The (010) surface of Tl2Cu2ZrS4 (space group C2/m) (7.4 Å film) was studied in vdW-DF3-opt2, where its VBM depth below vacuum equals 5.2 eV.
The (110) surface of alpha-PbO2-type SnO2 (space group Pbcn) (11.0 Å film) was studied in HSE06, where its VBM depth below vacuum equals 8.3 eV. As measured, SnO2 (rutile, P42/mnm) has an ionisation energy of 8.5 eV.
the (100) AgCuAl₂Te₄ surface (space group I-42m) (film thickness 9.1 Å) was studied in PBEsol+D3(BJ) (remark: doubtful: it includes the strain energy of another functional's geometry), where its γ_surf equals 1.2 J/m².
Within optB88-vdW, IrPtNi₄Al₆ (space group P1) is found to have a DOS near E_F (about ±0.4 eV) of 0.379 states/eV per atom.
Neutral Ge on the S site (site 5 of 7) in GeBi₄S₇ (space group Cm) (calculated in a cell of 36 atoms) was studied in r2SCAN+rVV10, where its average outward displacement of the defect's nearest neighbors equals -0.014 Å and its maximum displacement of a host atom from its unrelaxed position equals 0.323 Å.
the (100) VW₃N₄ surface (space group Imm2) (film thickness 7.1 Å) was studied in SevenNet-l3i5 (machine-learned potential), where its γ_surf equals 1.9 J/m².
Within HSE06, the (100) Nb₂RhCo₂ surface (space group P4/mbm) (film thickness 6.7 Å) (remark: doubtful: it includes the strain energy of another functional's geometry) is found to have a γ_surf of 2.9 J/m².
Within r2SCAN, a neutral Si monovacancy in LuPd₂Si₂ (space group I4/mmm) (calculated in a cell of 25 atoms) is found to have a DOS near E_F (about ±0.4 eV) of 0.464 states/eV per atom.
Within N12, the (11-20) KPtF₆ surface (space group R-3) (film thickness 11.2 Å) (remark: doubtful: it includes the strain energy of another functional's geometry) is found to have a γ_surf of 0.0 J/m².
Within HSE06, the (010) Y₆PtZn₅ surface (space group Cmmm) (film thickness 7.4 Å) (remark: doubtful: it includes the strain energy of another functional's geometry) is found to have a γ_surf of 1.2 J/m².
Within AM05, Bi substituting for Se in PbSe2 (space group Pa-3) (1 in 16) (remark: doubtful: it includes the strain energy of another functional's geometry) is found to have a substitutional energy of 0.8 eV.
the (110) SrAuP surface (space group P2₁3) (film thickness 9.3 Å) was studied in HSE06, where its γ_surf equals 0.5 J/m².
Within TM, Y₄Zn₃Al (space group R-3m) is found to have a DOS near E_F (about ±0.4 eV) of 0.760 states/eV per atom.
P at the Sn position in GeSiCSn (space group I2₁2₁2₁) (1-in-8 replacement) was studied in HSE06, where its calculated largest gap near E_F equals 0.693 eV and its calculated energy gap between occupied and unoccupied states equals 0.000 eV.
SrSnGe (space group P3m1) was studied in HSE06, where its calculated energy gap between occupied and unoccupied states equals 0.000 eV.
Ta₂MoMn (space group P4/mmm) was studied in r2SCAN, where its formation enthalpy equals -0.1 eV per atom.
Sb at the Nb position in a sheet of NbOBr₂ (1-in-8 replacement) was studied in PET-OMAD-S (machine-learned potential), where its substitutional energy equals 3.6 eV.
tetragonal perovskite SrHfO₃ was studied in RS-DDH, where its calculated E_gap equals 6.2 eV. In the lab, SrHfO3 (cubic perovskite, Pm-3m) shows a band gap of 6.1 eV.
BiSbV₂O₈ (space group I-4) was studied in LDA, where its volume equals 12 Å3/atom.
Within PBEsol, the (100) surface of ZrRuPdGa (space group I-4m2) (6.3 Å film) is found to have a γ_surf of 2.1 J/m².
Bi at the Sn position (site 1 of 5) in Sn₅Ge₁₁ (space group Cm) (1-in-15 replacement) was studied in MS2 (remark: doubtful), where its DOS near E_F (about ±0.4 eV) equals 0.160 states/eV per atom.
Within vdW-DF, YSc₂CuAl₃Ge₂ (space group Amm2) is found to have a DOS near E_F (about ±0.2 eV) of 0.482 states/eV per atom.
Within RPA@r2SCAN, B₈C₄SeS₃ (space group C2) is found to have an excess enthalpy over a mechanical mixture of I-42d B₂CS and I-42d B₂CSe of 11.95 meV/atom.
Pb at the Sn position (site 2 of 5) in Sn₇ZnO₈ (space group Amm2) (1-in-14 replacement) was studied in r2SCAN+D3(BJ), where its substitutional energy equals 0.2 eV.
Within r2SCAN, Pd3AuBi2Sb6 (space group R-3) is found to have an a of 9.482 Å, a unit-cell parameter c of 11.25 Å, a crystallographic density D_x of 9.466 g/cm^3, a ⟨d_NN⟩ of 2.724 Å and a shortest nearest-neighbor distance of 2.705 Å.
the (110) AgZnTe₂ surface (space group I-42d) (film thickness 8.8 Å) was studied in PBEsol, where its DOS near E_F (about ±0.2 eV) equals 0.630 states/eV per atom.
A neutral Zr monovacancy (site 2 of 2) in Hf₃Zr₂Se₆Te₄ (space group P3m1) (calculated in a cell of 45 atoms) was studied in r2SCAN+D3(BJ), where its average outward displacement of the defect's nearest neighbors equals 0.399 Å and its maximum displacement of a host atom from its unrelaxed position equals 0.944 Å.
Within PBEsol, a neutral Al monovacancy (next to 10 Al and 2 Cu) in CuAl₇ (space group Fm-3m) (64-atom supercell, Al-rich conditions) is found to have an E_f of 0.9 eV.
A neutral La monovacancy (12-fold site) in La₂Pt₃Zn₂ (space group P2₁/m) (calculated in a cell of 28 atoms) was studied in HSE03, where its DOS near E_F (about ±0.4 eV) equals 0.374 states/eV per atom.
Within PBEsol, Sr2Mg2SiSn (space group P21/m) is found to have a volume of 27 Å3/atom.
Within HSE12s, neutral H at an interstitial site in GdAgCu₄ (space group F-43m) (calculated in a cell of 24 atoms) (remark: doubtful: the result may have an error that comes from the set-up or the analysis) is found to have a maximum local spin moment of 7.130 μ_B.
Within HSE06, the (10-11) Pt₂Au₃ surface (space group R-3m) (film thickness 7.3 Å) is found to have a DOS near E_F (about ±0.2 eV) of 0.413 states/eV per atom.